DFT results

DFT-PBEsol run on HfGeO4 (C2/m) finished: theoretical electronic band gap = 3.44 eV
hybrid DFT (HSE06) run on ordered Cd0.4Hg0.4Zn0.2S (I-4m2) finished: theoretical electronic band gap = 1.48 eV
hybrid DFT (HSE06) run on Ta2WO8 (Cm) finished: theoretical electronic band gap = 3.20 eV
LAK run on CsMgBiBr6 (P312) finished: theoretical electronic band gap = 3.97 eV
EV93 run on ZnLa2SiO6 (R-3) finished: theoretical electronic band gap = 4.26 eV
PBEsol+SOC run on CrAu5 (P2/m) (remark: not the ground state) finished: theoretical electronic band gap = 0.00 eV
r²SCAN+SOC run on Li7TaO6 (R3) finished: theoretical electronic band gap = 4.97 eV
r²SCAN+rVV10 run on SnBr2 (C2/m), +1.5% strain along [100], no Poisson relaxation finished: theoretical electronic band gap = 2.08 eV [experiment: unstrained SnBr2 (Pnma): band gap 3.5 eV (single crystal, 300 K, optical absorption)]
hybrid DFT (HSE06) run on In3AlAs2Sb2 (P3m1), at 6 GPa finished: theoretical electronic band gap = 0.20 eV
DFT-PBEsol run on CrAl3 (I4/mmm) (remark: not the ground state) finished: theoretical electronic band gap = 0.00 eV
HSEsol+SOC run on Al4NAs2Sb (I-4), in the Ga4NAs2Sb lattice finished: theoretical electronic band gap = 0.56 eV
hybrid DFT (HSE06) run on ReFeB2 (Amm2), on the lattice of MnFeB2 finished: theoretical electronic band gap = 0.00 eV
B3LYP run on CuAuI2 (P-4m2) finished: theoretical electronic band gap = 1.76 eV
HSEsol run on ScCuSi (P-62m) finished: theoretical electronic band gap = 0.00 eV
B1WC run on sinoite (Si2N2O), (001)-plane biaxial strain: +3% finished: theoretical electronic band gap = 6.09 eV
SG4 run on PbSi7C2Ge6 (Imm2) finished: theoretical electronic band gap = 0.00 eV
DD-RSH-CAM run on Rb4OBrI (I4mm) finished: theoretical electronic band gap = 3.94 eV
hybrid DFT (HSE06) run on B3As2Sb (Imm2) finished: theoretical electronic band gap = 1.44 eV
WC run on Cu3Cd (Pm-3m) finished: theoretical electronic band gap = 0.00 eV
HISS+SOC run on CaLaZnNbO6 (P1) finished: theoretical electronic band gap = 5.77 eV
DFT (LDA) run on tetragonal PbTiO3, (110)-plane biaxial strain: +2% (remark: doubtful: it relaxed to a cell whose proportions differ from the given one's by over 8%) finished: theoretical electronic band gap = 1.52 eV
RS-DDH run on SnGe2S6 (Fdd2) finished: theoretical electronic band gap = 3.98 eV
hybrid DFT (HSE06) run on MgWS4 (P2/c), (100)-plane biaxial strain: -3% finished: theoretical electronic band gap = 0.56 eV
hybrid DFT (HSE06) run on Zr6Zn2P (P-62m) finished: theoretical electronic band gap = 0.00 eV
SCAN+rVV10 run on FrLuSe2 (R-3m), (10-10)-plane biaxial strain: +0.8% finished: theoretical electronic band gap = 2.00 eV
DFT-PBEsol run on Zr2RhGe (P21/m) finished: theoretical electronic band gap = 0.00 eV
HISS run on ordered Mg1.5Zn0.5OS (Pmm2) finished: theoretical electronic band gap = 3.51 eV
hybrid DFT (HSE06) run on Ca2GdO3 (P-3m1) (remark: not the ground state) finished: theoretical electronic band gap = 0.00 eV
HISS run on Zr2RuIn (P4/mmm), in the Zr2FeIn lattice (remark: doubtful: it relaxed to a cell whose proportions differ from the given one's by over 8%) finished: theoretical electronic band gap = 0.00 eV
DFT (r2SCAN) run on V3Mo2 (R-3m), -1.5% uniaxial strain along [0001] finished: theoretical electronic band gap = 0.00 eV
GW (G0W0@r²SCAN) run on CuAlSTe (Cc), (001) biaxial strain, ε∥ = +3%, ε⊥ = 0 finished: theoretical electronic band gap = 1.88 eV
DD-r²SCANH run on KCa2InI6 (R3) finished: theoretical electronic band gap = 4.94 eV